Computed values

- Co6PdPt (space group Fm-3m): r2SCAN meta-GGA maximum atomic magnetic moment μ_max 2.12 μB, μ0M 1.52 T, magnitude of the spin polarization at the Fermi level 63 %, E(lowest non-FM order) − E(FM) 168 meV per magnetic atom
- FrFeF3 (space group C2/c): HSE06 hybrid DFT maximum atomic magnetic moment μ_max 3.44 μB, μ0M 0.46 T, E(lowest non-FM order) − E(FM) 0.0 meV per magnetic atom
- orthorhombic VCo₅PdPt (space group #38): r2SCAN meta-GGA maximum atomic magnetic moment μ_max 2.09 μB, μ0M 0.87 T, magnitude of the spin polarization at the Fermi level 43 %
- monoclinic Sr₃MnN₃H (space group #11): r2SCAN meta-GGA maximum atomic magnetic moment μ_max 0.75 μB, μ0M 0.00 T, E(lowest non-FM order) − E(FM) -7.6 meV per magnetic atom
- tetragonal K₂CdPdF₆ (space group #123): r2SCAN meta-GGA maximum atomic magnetic moment μ_max 1.23 μB, μ0M 0.00 T, E(lowest non-FM order) − E(FM) -333 meV per magnetic atom
- MnGeO3 (space group Pnma): r2SCAN meta-GGA maximum atomic magnetic moment μ_max 4.14 μB, μ0M 0.00 T, E(lowest non-FM order) − E(FM) -29.2 meV per magnetic atom [expt.: MnGeO3 (orthopyroxene (enstatite type), Pbca): ordered moment 4.37 μB (for Mn, 1.1 K, first Mn sublattice, neutron diffraction)]
- hexagonal Tl₃MnO₄ (space group #173): r²SCAN+U maximum atomic magnetic moment μ_max 1.56 μB, μ0M 0.14 T, E(lowest non-FM order) − E(FM) 1 meV per magnetic atom
- cubic ThMnNi₄ (space group #216): r2SCAN meta-GGA maximum atomic magnetic moment μ_max 4.12 μB, μ0M 0.70 T, magnitude of the spin polarization at the Fermi level 37 %, E(lowest non-FM order) − E(FM) 85.5 meV per magnetic atom
- LiLa2RuO6 (space group P21/c): DFT (PBE) maximum atomic magnetic moment μ_max 1.45 μB, μ0M 0.00 T, E(lowest non-FM order) − E(FM) -27 meV per magnetic atom [expt.: ordered moment 2.2 μB (powder, for Ru, neutron diffraction)]
- Cr3ReB2 (space group Pma2): r2SCAN meta-GGA maximum atomic magnetic moment μ_max 1.26 μB, μ0M 0.18 T, magnitude of the spin polarization at the Fermi level 2 %
- tetragonal Cs₂RbMnCl₆ (space group #87): r²SCAN+rVV10 (remark: the magnetic order is undecided) maximum atomic magnetic moment μ_max 3.61 μB, μ0M 0.15 T, E(lowest non-FM order) − E(FM) 0.0 meV per magnetic atom
- tetragonal GdNi₂Sn₂ (space group #129): r2SCAN meta-GGA maximum atomic magnetic moment μ_max 7.13 μB, μ0M 0.00 T, magnitude of the spin polarization at the Fermi level 0.0 %, E(lowest non-FM order) − E(FM) -6 meV per magnetic atom
- K2NiVCl6 (space group P21/c): r2SCAN meta-GGA maximum atomic magnetic moment μ_max 2.37 μB, μ0M 0.05 T, E(lowest non-FM order) − E(FM) -27 meV per magnetic atom
- orthorhombic vanadium diiodide (space group #62): r2SCAN meta-GGA maximum atomic magnetic moment μ_max 2.69 μB, μ0M 0.36 T, E(lowest non-FM order) − E(FM) 3 meV per magnetic atom
- monoclinic LaMnSiN₃ (space group #8): r2SCAN meta-GGA maximum atomic magnetic moment μ_max 3.49 μB, μ0M 0.00 T, E(lowest non-FM order) − E(FM) -306 meV per magnetic atom
- Cs8Co2S5Br3 (space group Cm): r2SCAN meta-GGA (remark: the magnetic order is undecided) maximum atomic magnetic moment μ_max 2.31 μB, μ0M 0.00 T, E(lowest non-FM order) − E(FM) -92 meV per magnetic atom